{"formula": "MoWTa4", "sg": "Amm2, orthorhombic", "xc": "PET-OMat-S (machine-learned potential)", "polycrystalline shear modulus in the Voigt-Reuss-Hill approximation [GPa]": 55.01, "Young's modulus E in the Hill approximation [GPa]": 151.9, "maximum phonon frequency at Γ (simulation cell) [cm-1]": 202.5, "ΔH_mix relative to W5Mo (Cmmm) and Ta5Mo (Cmmm) [meV atom⁻¹]": -58.07, "Poisson's ratio from the Hill-averaged bulk and shear moduli": 0.380, "longitudinal sound velocity vl (polycrystalline) [km/s]": 4.224}
{"formula": "NbTi3C4", "sg": "R-3m, rhombohedral", "xc": "SevenNet-0 (machine-learned potential)", "polycrystalline shear modulus in the Voigt-Reuss-Hill approximation [GPa]": 141.6, "Young's modulus E in the Hill approximation [GPa]": 361.4, "c11 [GPa]": 449.0, "c12 [GPa]": 168.2, "c13 [GPa]": 192.2, "c33 [GPa]": 420.8, "measured": "Ti0.75Nb0.25C (alloy, Fm-3m): Young's modulus 497 GPa (nanoindentation)"}
{"formula": "Mn4STe3", "sg": "R3m, rhombohedral", "xc": "PET-OMat-S (machine-learned potential)", "remark": "not the ground state", "polycrystalline shear modulus in the Voigt-Reuss-Hill approximation [GPa]": 9.57, "Young's modulus E in the Hill approximation [GPa]": 25.80, "c11 [GPa]": 41.37, "c12 [GPa]": 18.29, "c13 [GPa]": 20.75, "c33 [GPa]": 54.04}
{"formula": "BiHgBaNa", "sg": "F-43m, cubic", "xc": "DFT-PBEsol", "polycrystalline shear modulus in the Voigt-Reuss-Hill approximation [GPa]": 12.11, "Young's modulus E in the Hill approximation [GPa]": 31.73, "c11 [GPa]": 46.52, "c12 [GPa]": 18.42, "c44 [GPa]": 10.97}
{"formula": "In2GaAl2Sb5", "sg": "I-4m2", "xc": "DFT-PBEsol", "polycrystalline shear modulus in the Voigt-Reuss-Hill approximation [GPa]": 25.57, "Young's modulus E in the Hill approximation [GPa]": 65.26, "c11 [GPa]": 87.68, "c12 [GPa]": 21.35, "c13 [GPa]": 36.97}
{"formula": "Al2CS", "sg": "P-4m2, tetragonal", "xc": "PET-OMAD-S (machine-learned potential)", "polycrystalline shear modulus in the Voigt-Reuss-Hill approximation [GPa]": 62.72, "Young's modulus E in the Hill approximation [GPa]": 158.8, "c11 [GPa]": 235.8, "c12 [GPa]": 25.99, "c13 [GPa]": 79.93, "c33 [GPa]": 174.9}
{"formula": "Y3Sc4N7", "sg": "R3m, rhombohedral", "xc": "PET-OMat-S (machine-learned potential)", "polycrystalline shear modulus in the Voigt-Reuss-Hill approximation [GPa]": 130.2, "Young's modulus E in the Hill approximation [GPa]": 312.4, "c11 [GPa]": 346.4, "c12 [GPa]": 92.23, "c13 [GPa]": 79.26, "c33 [GPa]": 364.6}
{"formula": "NaSr2LaTe4", "sg": "P2/m", "xc": "PET-OMAD-S (machine-learned potential)", "polycrystalline shear modulus in the Voigt-Reuss-Hill approximation [GPa]": 17.23, "Young's modulus E in the Hill approximation [GPa]": 44.05, "Poisson's ratio from the Hill-averaged bulk and shear moduli": 0.278, "longitudinal sound velocity vl (polycrystalline) [km/s]": 3.321, "speed of sound (shear waves, polycrystal) [km/s]": 1.841, "Debye temperature ΘD from the average sound velocity [K]": 187.4}
{"formula": "SnPt2Ti2Si", "sg": "P-4m2, tetragonal", "xc": "DFT-PBEsol", "polycrystalline shear modulus in the Voigt-Reuss-Hill approximation [GPa]": 67.59, "Young's modulus E in the Hill approximation [GPa]": 178.4, "maximum phonon frequency at Γ (simulation cell) [cm-1]": 340.4, "ΔH_mix relative to TiPtSn (F-43m) and TiPtSi (F-43m) [meV atom⁻¹]": 21.61, "Poisson's ratio from the Hill-averaged bulk and shear moduli": 0.320, "longitudinal sound velocity vl (polycrystalline) [km/s]": 5.118}
{"formula": "Al2V6NbTa3", "sg": "R3m, rhombohedral", "xc": "PET-OMat-S (machine-learned potential)", "polycrystalline shear modulus in the Voigt-Reuss-Hill approximation [GPa]": 64.35, "Young's modulus E in the Hill approximation [GPa]": 171.5, "maximum phonon frequency at Γ (simulation cell) [cm-1]": 451.8, "ΔH_mix relative to Nb2V3Al (R-3m) and Ta2V3Al (R-3m) [meV atom⁻¹]": -0.670, "Poisson's ratio from the Hill-averaged bulk and shear moduli": 0.333, "longitudinal sound velocity vl (polycrystalline) [km/s]": 5.339}
{"formula": "Bi4Te3S3", "sg": "Pmn2_1, orthorhombic", "xc": "rVV10", "polycrystalline shear modulus in the Voigt-Reuss-Hill approximation [GPa]": 7.27, "Young's modulus E in the Hill approximation [GPa]": 19.72, "maximum phonon frequency at Γ (simulation cell) [cm-1]": 250.9, "ΔH_mix relative to Bi2S3 (Pnma) and Bi2Te3 (Pnma) [meV atom⁻¹]": 53.33, "Poisson's ratio from the Hill-averaged bulk and shear moduli": 0.356, "longitudinal sound velocity vl (polycrystalline) [km/s]": 2.202}
{"formula": "IrVGe", "sg": "F-43m, cubic", "xc": "DFT (LDA)", "polycrystalline shear modulus in the Voigt-Reuss-Hill approximation [GPa]": 69.90, "Young's modulus E in the Hill approximation [GPa]": 189.3, "c11 [GPa]": 284.0, "c12 [GPa]": 182.4, "c44 [GPa]": 86.60}